HfSnS₄ (P-3m1)
functional: DFT-LDA
calculated band gap: 0.95 eV

MnCu₃Fe₆Al₆ (C2), +1% (010) biaxial strain
functional: r2SCAN meta-GGA
remark: doubtful: the cells may be in different spin or electronic states, so their differences needn't come from the stated change
density of states within about 0.4 eV of the Fermi level: 0.751 states/eV per atom
spin polarisation near the Fermi level: -45.93 %
largest spin moment on one atom: 3.208 μB

MgZrPt₄Ga₂ (Amm2), +3% (001) biaxial strain
functional: r2SCAN+rVV10
density of states within about 0.2 eV of the Fermi level: 0.351 states/eV per atom

Pb₇Si₂C₃ (P3m1)
functional: r2SCAN meta-GGA
density: 9.047 g/cm³
mean distance to the nearest neighbour: 2.462 Å
lattice constant a: 3.409 Å
lattice constant c: 28.14 Å
mean distance from the Pb site to its first shell of neighbours: 2.973 Å

MoWCr₁₀ (P-1)
functional: PET-OMat-S (machine-learned potential)
volume: 12.4 Å³/atom

Sc₅SeS₄ (Immm), [100] axis strained uniaxially by -1%
functional: HSE06 hybrid DFT
calculated band gap: 0.00 eV

TaNbRu₂Ni₄ (Pmm2)
functional: r2SCAN meta-GGA
density: 11.43 g/cm³
mean distance to the nearest neighbour: 2.582 Å
lattice constant a: 3.665 Å
lattice constant b: 3.767 Å
lattice constant c: 7.482 Å
mean distance from the Ni site to its 12 nearest neighbours: 2.623 Å

PdTe6Br2 (P-1)
functional: DFT-LDA
volume: 28.2 Å³/atom

Hg₃Mg₃SSe₅ (P3m1)
functional: PET-MAD-S 1.6 (machine-learned potential)
formation energy: -0.85 eV/atom

U₃O₈ (Cmmm)
functional: GGA-PBEsol
lattice constant a: 6.934 Å
lattice constant b: 11.48 Å
lattice constant c: 4.125 Å
density: 8.516 g/cm³
mean distance to the nearest neighbour: 2.088 Å
shortest distance from U to its first shell of neighbours: 2.062 Å
measured: U3O8 (orthorhombic, Amm2): density 8.39 g/cm³ (theoretical density)

hexagonal LiO, input structure in space group P63/mmc
functional: GGA-PBEsol
formation energy: -1.46 eV/atom
measured: formation enthalpy -633 kJ/mol for Li2O2 (298 K)

MgZnSeTe (Cc)
functional: GGA-PBEsol
hole mass (harmonic mean over directions): 0.342 m_e

SrZrO₃ (R-3c)
functional: r2SCAN meta-GGA
volume: 14.0 Å³/atom
measured: SrZrO3 (Pnma): volume 13.79 Å³/atom (diffraction)

Ag₂PbSSe₂ (Cmc2₁)
functional: r2SCAN meta-GGA
volume: 27.7 Å³/atom

CuAg₂PCl₆ (R3)
functional: r2SCAN+D3(BJ)
remark: doubtful
hole mass (harmonic mean over directions): 1.360 m_e

Zn₄HgSeTe₄ (P1), +0.8% (001) biaxial strain
functional: r2SCAN0
calculated smallest direct gap: 2.414 eV